Calculations on lead substituting for silicon (Pb_Si) in CaIrAl4Si2 (P4/mmm) (1 out of 8) with HSE06 hybrid DFT yield a density of electronic states g(E) within roughly 0.4 eV on either side of the Fermi level of 0.171 states/eV per atom.
Calculations on potassium substituting for lanthanum (K_La) (next to 8 Ge and 4 Pt) in La2PtGe3 (Pmm2) (1 out of 8) with r2SCAN+SOC yield a density of electronic states g(E) within roughly 0.4 eV on either side of the Fermi level of 0.391 states/eV per atom.
Calculations on Ta3Ti3WCo5 (Imm2) with PBEsol+DMFT yield a largest long-lived d-shell local moment in the paramagnetic state of 0.525 μ_B, a largest unscreened (instantaneous) d-shell local moment of 1.602 μ_B and a ratio of the quasiparticle effective mass to the band mass of 1.589.
Calculations on the (010) surface of Rb2LiVS4 (Fddd) (slab thickness = 16.3 Å) with r2SCAN meta-GGA yield an electron affinity (EA) of 4.04 eV.
With r2SCAN+D3(BJ), we obtain for Sn substituting for In (site 4 of 8) in In4TeSe2S (Pm) (1 in 16) (remark: doubtful: the moment doesn't fit the electron count, so bands are partly filled on this k-mesh) a net spin magnetization integrated over the cell of 0.630 μ_B and a maximum atom-resolved spin moment of 0.094 μ_B.
Calculations on Ca2MgAl3 (R-3m) with HSE06 hybrid DFT yield a density of electronic states g(E) within roughly 0.4 eV on either side of the Fermi level of 0.449 states/eV per atom.
Calculations on manganese substituting for copper (Mn_Cu) in Cu2GaAlTe4 (I-42m) (1 out of 8) with HSE06 hybrid DFT (remark: doubtful: the moment doesn't fit the electron count, so bands are partly filled on this k-mesh) yield a calculated largest Eg near the Fermi energy of 0.891 eV, a calculated energy separation between the highest filled and lowest empty states of 0.000 eV, a net spin magnetization integrated over the cell of 4.75 μ_B and a maximum atom-resolved spin moment of 4.443 μ_B. When Cu2GaAlTe4 (alloy, I-42d) is measured, the band gap is 1.42 eV (nanostructure).
Calculations on a neutral P interstitial in Ba4P2S (I41/amd) (28-atom cell, from the pure elements) with DFT (PBEsol) (remark: doubtful) yield an energy of formation of 0.16 eV.
With r2SCAN meta-GGA, we obtain for Si substituting for Bi in Sc4BBi2 (I4/mmm) (1 in 10) a ΔE_sub of 0.45 eV.
With HSE03, we obtain for the (0001) surface of Mg3Pd4Al2 (P-3m1) (8.4 Å film) a WF of 3.25 eV.
With PET-MAD-S 1.6 (machine-learned potential), we obtain for Sc8Ta (I4/mmm) a heat of formation of 0.13 eV/atom.
With r2SCAN meta-GGA, we obtain for Cd substituting for Pd in ScZr2PdCu2Al3 (Amm2) (1 in 4) a unit-cell parameter a of 4.071 angstrom, a lattice constant b of 11.41 angstrom, a c of 6.634 angstrom, a ⟨dNN⟩ (dopant site, 9-fold coordination) of 2.761 angstrom and a ΔV_atom/V_atom of 1.118 %.